Hf4O5N2 [I4cm, No. 108] was studied in hybrid DFT (HSE06), where its calculated VBM–CBM gap equals 4.13 eV.

Within DFT (r2SCAN), Ti3MnNi12H4 [P4/mmm, No. 123] is found to have a calculated VBM–CBM gap of 0.00 eV.

MnFeSi2 [Fm-3m, No. 225] was studied in DFT (r2SCAN), where its calculated VBM–CBM gap equals 0.00 eV.

Within r2SCAN+U, CsCuO [I41/acd] is found to have a calculated VBM–CBM gap of 2.17 eV.

Nb6SiSb [Pm-3, No. 200] was studied in DFT (r2SCAN), where its calculated VBM–CBM gap equals 0.00 eV.

Within hybrid DFT (HSE06), Nd2WO6 [P212121, No. 19] (remark: 4f levels left out) is found to have a calculated VBM–CBM gap of 4.83 eV.

CoMoTe4 [P3m1, No. 156] was studied in r2SCAN+rVV10, where its calculated VBM–CBM gap equals 0.00 eV.

Within DFT (r2SCAN), La3CBr6 [P-1, No. 2] is found to have a calculated VBM–CBM gap of 0.78 eV.

WAs2Te2 [P3m1, No. 156] was studied in hybrid DFT (HSE06), where its calculated VBM–CBM gap equals 1.09 eV.

NaCaSi4 [R-3m, No. 166] was studied in DFT (r2SCAN), where its calculated VBM–CBM gap equals 0.00 eV.

Within DFT (r2SCAN), Y2Mo3O12 [R-3c, No. 167] is found to have a calculated VBM–CBM gap of 4.41 eV. As measured, Y2Mo3O12 (phase not stated) has an optical gap of 4.1 eV (undoped, sol-gel sample, absorbs water, optical absorption).

Within hybrid DFT (HSE06), Ru2GeSi [P21, No. 4] is found to have a calculated VBM–CBM gap of 0.63 eV. When RuSi0.5Ge0.5 (alloy, P213) is measured, the band gap is 0.2 eV (electrical transport).

Within hybrid DFT (HSE06), InS [P2/m] is found to have a calculated VBM–CBM gap of 2.22 eV. Measurements on InS (orthorhombic, Pnnm) find a band gap of 2.11 eV (single crystal, 10 K, optical absorption).

Within GW (G₀W₀@r2SCAN), MoO3 [P31c, No. 159] (start: r²SCAN) is found to have a calculated VBM–CBM gap of 4.15 eV. Experiment gives MoO3 (orthorhombic, Pnma) a band gap of 3.03 eV (powder, UV-vis diffuse reflectance).

Al3CrO6 [R3] was studied in DFT (r2SCAN), where its calculated VBM–CBM gap equals 3.62 eV.

Within hybrid DFT (HSE06), CdGe4Si3O12 [P63] is found to have a calculated VBM–CBM gap of 4.73 eV.

LiRu7N [Imm2, No. 44] (spin-unpolarized) was studied in DFT (r2SCAN), where its calculated VBM–CBM gap equals 0.00 eV.

LiCa2SbO [P4/mmm, No. 123] was studied in r2SCAN+rVV10, where its calculated VBM–CBM gap equals 0.62 eV.

Within hybrid DFT (HSE06), Cs2RbTa3O6(BO3)2 [Amm2, No. 38] is found to have a calculated VBM–CBM gap of 4.19 eV.

Within hybrid DFT (HSE06), RuGa3 [P42/mnm] is found to have a calculated VBM–CBM gap of 0.80 eV.

CsAg3Hg2SnAs4Te2Se10 [C2, No. 5] was studied in hybrid DFT (HSE06), where its calculated VBM–CBM gap equals 1.68 eV.

Within r2SCAN+U, Cu4ZnTa3O12 [R3] is found to have a calculated VBM–CBM gap of 0.99 eV.

Within hybrid DFT (HSE06), ScAsO4 [Cmmm, No. 65] is found to have a calculated VBM–CBM gap of 2.71 eV.

Within DFT (r2SCAN), Cs6InGaSb4 [P21/m, No. 11] is found to have a calculated VBM–CBM gap of 1.04 eV.

Within hybrid DFT (HSE06), Sr3Cr2O5 [Immm, No. 71] is found to have a calculated VBM–CBM gap of 2.20 eV.

HfNb3O6 [R-3] (start: r²SCAN) was studied in GW (G₀W₀@r2SCAN), where its calculated VBM–CBM gap equals 2.09 eV.

Mg6SiO8 [Fm-3m] was studied in hybrid DFT (HSE06), where its calculated VBM–CBM gap equals 6.85 eV.

Within hybrid DFT (HSE06), OsW2Te4 [C2/m, No. 12] is found to have a calculated VBM–CBM gap of 0.00 eV.

SrIn2O4 [Cmcm] was studied in DFT (r2SCAN), where its calculated VBM–CBM gap equals 2.17 eV. As measured, SrIn2O4 (orthorhombic, Pnma) has a band gap of 3.67 eV (powder, diffuse reflectance).

Within DFT (r2SCAN), CaPbLuTaO6 [P21, No. 4] is found to have a calculated VBM–CBM gap of 3.86 eV.

RhPTe [Pbca] was studied in hybrid DFT (HSE06), where its calculated VBM–CBM gap equals 1.08 eV.

Within hybrid DFT (HSE06), MgBeSe2 [I-42d] is found to have a calculated VBM–CBM gap of 3.62 eV.